With PBE, we obtain for cubic Ru3Ir (space group Pm-3m, #221) (remark: doubtful) a shear modulus (Hill average) of 221.4 GPa, a Young's modulus (Hill average) of 540.6 GPa, a Poisson's ratio (Hill average) of 0.221, a longitudinal speed of sound in a polycrystal of 6.477 km/s, a transverse speed of sound in a polycrystal of 3.878 km/s and an elastic Debye temperature of 530.5 K.
With LDA, we obtain for tetragonal Zn3InSe3S (space group P4/mmm, #123) a volume of 18.8 Å³ per atom.
With PET-MAD-S 1.6+D3(BJ) (machine-learned potential), we obtain for a (110)-oriented surface of tetragonal SrCaSbI (space group P4/mmm, #123) (9.9 Å thick film) a surface energy of 0.38 J/m².
With r2SCAN, we obtain for triclinic Y5In3O12 (space group P1, #1) (remark: doubtful) a hole mass (harmonic mean over directions) of 3.980 m_e.
Calculations on an ultrathin sheet of W2MoTeS2Se3 with PBE yield a mean distance to the nearest neighbour of 2.507 Å, a height between the outermost atoms of 3.606 Å, a lattice constant a of 3.307 Å, a lattice constant b of 17.16 Å, a mean distance from S to its 3 nearest neighbours of 2.426 Å and a mean distance from Te to its 3 nearest neighbours of 2.720 Å.
As measured, unstrained SrCd2As2 (P-3m1) has a = 4.46, c = 7.42 Å. With PBEsol, we obtain for SrCd2As2 (space group P-3m1) (under +1.2% of biaxial strain in the (0001) plane (on the ordered crystal's own axes)) a lattice constant a of 4.495 Å and a lattice constant c of 7.285 Å.
Calculations on monoclinic HfTa2W3C6 (space group Pm, #6) with PET-OMat-S (machine-learned potential) yield a volume of 11.1 Å³ per atom.
With PBE, we obtain for GeSi3C3Sn (space group P3m1) a lowest optical phonon at the zone centre (negative if imaginary) of 77.05 cm⁻¹.
With r2SCAN, we obtain for a substitutional Ge impurity at the In site in InP (site fraction 1/27) (remark: doubtful) a net spin moment of the cell of 0.000 μB and a largest spin moment on one atom of 0.000 μB.
In the lab, bulk CdGeAs2 (I-42d) shows a band gap of 0.57 eV. With PBEsol, we obtain for the (110) surface of chalcopyrite CdGeAs2 (space group I-42d) (8.4 Å film) a calculated band gap of 0.56 eV.
With r2SCAN, we obtain for rhombohedral SnGe4SeTe4 (space group R3m, #160) a lattice constant a of 4.194 Å, a lattice constant c of 55.31 Å, a density of 5.905 g/cm³, a mean distance to the nearest neighbour of 2.816 Å and a shortest distance between two atoms of 2.809 Å.
With PBE, we obtain for a (11-20)-oriented surface of rhombohedral TaSiC2 (space group R3m, #160) (4.8 Å thick film) a mean distance to the nearest neighbour of 1.897 Å, a distance between the film's outermost nuclei of 3.383 Å and a shortest distance between two atoms of 1.820 Å.
Experiment gives ZnS (F-43m) a band gap of 3.6 eV (β, 0 K). Calculations on zinc-blende ZnS (space group F-43m) with HSE06@PBE yield a calculated band gap of 3.17 eV.
Experiment gives undoped BP (F-43m) a band gap of 2.1 eV. Calculations on a substitutional Ge impurity at the P site in orthorhombic BP (space group Imm2, #44) (biaxial ε_∥ = -1.2% on (110), doping level 1/16) with mBJ yield a calculated widest gap near the Fermi level of 1.571 eV and a calculated gap between filled and empty levels of 0.000 eV.
With PBE, we obtain for a (010)-oriented surface of orthorhombic NbW2Mo3 (space group Cmm2, #35) (4.5 Å thick film) a surface energy of 2.76 J/m².
With optB88-vdW, we obtain for a (11-20)-oriented surface of hexagonal Si2CGe (space group P6_3mc, #186) (5.1 Å thick film) a surface energy of 0.79 J/m².
With MACE-MPA-0 (machine-learned potential), we obtain for rhombohedral CdHg3Zn4Se8 (space group R3m, #160) a bulk modulus of 46 GPa.
With PET-OMat-S (machine-learned potential), we obtain for a substitutional Br impurity at the S site in orthorhombic Hf2S (space group Cmcm, #63) (biaxial ε_∥ = -0.75% on (11-20), doping level 1/8) a substitution energy of 2.51 eV.
Calculations on a (010)-oriented surface of orthorhombic Au2O3 (space group Fdd2, #43) (9.6 Å thick film) with HSE06@PBE yield a calculated band gap of 1.24 eV.
Calculations on In substituting for Ni in Ni (space group Fm-3m) (3.7% In) with LDA yield a density of states within about 0.4 eV of the Fermi level of 1.458 states/eV per atom, a spin polarisation near the Fermi level of -61.76 % and a largest spin moment on one atom of 0.673 μB.
Calculations on a neutral N interstitial in zinc-blende GaN (space group F-43m) (32-atom cell) with LDA yield a net spin moment of the cell of 1 μB and a largest spin moment on one atom of 0.153 μB.
Calculations on a substitutional As impurity at the S site (site 3 of 3) in rhombohedral ordered MgS0.375Se0.625 (space group R3m, #160) (x_As = 11.1%) with r2SCAN yield a lattice constant a of 4.141 Å, a lattice constant c of 80.74 Å, a mean distance from the doped site to its 4 nearest neighbours of 2.621 Å and a change in volume per atom of 0.827 %.
With MACE-MPA-0 (machine-learned potential), we obtain for monoclinic Fe3Pt6NiAg2 (space group C2/m, #12) a shear modulus (Hill average) of 74.52 GPa, a Young's modulus (Hill average) of 198.4 GPa, a highest zone-centre vibration of the computed cell of 213.3 cm⁻¹, an energy of mixing from FePt2Ni and FePt2Ag in the P4/mmm structure of 9.669 meV/atom, a Poisson's ratio (Hill average) of 0.331 and a longitudinal speed of sound in a polycrystal of 4.427 km/s.
Calculations on a (0001)-oriented surface of hexagonal Au2InGa2 (space group P6_3/mmc, #194) (19.3 Å thick film) with r2SCAN yield a density of states within about 0.2 eV of the Fermi level of 0.358 states/eV per atom.